Simulation summary

[PBE0@PBE] cassiterite (tin(IV) oxide), (001) face, 6.4 Å slab: VBM depth below vacuum = 8.74 eV [experiment: SnO2 (P42/mnm): ionisation energy 8.6 eV]
[PBE+D3(BJ)] rhombohedral molybdenum(IV) sulfide, isolated sheet, number of layers: 3 (remark: doubtful): EA = 4.16 eV [experiment: MoS2 (P63/mmc): electron affinity 4 eV]
[SevenNet-0 (machine-learned potential)] KCrS2 (potassium chromium disulfide) in #166, neutral S vacancy, relative to the pure elements, supercell of 28 atoms: formation enthalpy = 1.99 eV
[PBEsol] SnGe4Te5 in Cm: lattice parameter a = 7.421 Å, unit-cell edge length b = 4.206 Å, length of lattice vector c = 17.42 Å
[Stillinger-Weber (force field)] Zn2SeTe in #156: second-order elastic constant C44 = 28.30 GPa
[rev-vdW-DF2] Sn2Pt2S4Te3Se, isolated sheet (remark: doubtful: it includes the strain energy of another functional's geometry): alloy formation energy referenced to the corresponding SnPtS2Se2 and SnPtS2Te2 sheets = 2.449 meV atom⁻¹
[WC] indium monoantimonide-I (remark: doubtful: it includes the strain energy of another functional's geometry): formation energy from the elements = -0.07 eV atom⁻¹ [experiment: formation enthalpy -30.5 kJ/mol]
[PET-OMat-S (machine-learned potential)] Ga2AlP2As in #44 (remark: without LO-TO splitting): highest Γ-point phonon frequency = 413 1/cm
[rev-vdW-DF2] CrSBr (chromium thiobromide) in #59, isolated sheet, number of layers: 2: EA = 5.54 eV
[PBE] CsRbFCl in #99, (110) face, 9.5 Å slab: VBM depth below vacuum = 5.64 eV
[LDA] VMoN2 in #164, (10-10) face, 4.9 Å slab: calculated bandgap energy = 0.00 eV
[LDA] Ni3Fe in I4/mmm, (100) surface, 3.5 Å film: surface energy per unit area = 3.34 J/m^2
[MEAM (force field)] CrNi3 in #187, (11-20) face, 7.4 Å slab: surface energy per unit area = 1.97 J/m^2
[PBE+D3(BJ)] HfZrSe4 in #12: volume per atom = 24.2 Å³/atom
[PBEsol] InAlSTe2, I substitutional on Te (6-fold site) in a sheet, x_I = 7.14% (remark: doubtful): work function = 5.38 eV
[revPBE] TiN (titanium(III) nitride), (110)-oriented slab, ~9 Å thick, outermost Ti replaced by Ta: work function = 4.03 eV
[LDA] ZrTe2 (zirconium(IV) telluride) in #164: mean density of states in a window of roughly ±0.4 eV centred on EF = 0.334 states/eV per atom
[PBE] CdHgTe2 in #156, (11-20) face, 4.6 Å slab: EA = 3.07 eV
[PBE] PbTa2SiC2Ge2 in #3: volume per atom = 19.3 Å³/atom
[LDA] GeSb2STe3 in #160, isolated sheet, 1 ML: calculated bandgap energy = 0.24 eV
[PBE] HfZr2S6 in #164, (11-20) face, 4.7 Å slab: EA = 4.79 eV
[PBE+D3(BJ)] As2Se3 in C2/m, sheet, 2 layers: energy of cleavage = 0.52 J/m^2
[LDA] TiSb2 (titanium diantimonide), (101)-oriented slab, ~11 Å thick, outermost Sb replaced by Sn: mean density of states in a window of roughly ±0.2 eV centred on EF = 0.662 states/eV per atom
[TPSS] ScAlN2 in #8, Mg substitutional on Sc (site 3 of 3), 1-in-6 replacement: net spin magnetic moment per cell = 0.998 μ_B, maximum site-projected spin moment = 0.311 μ_B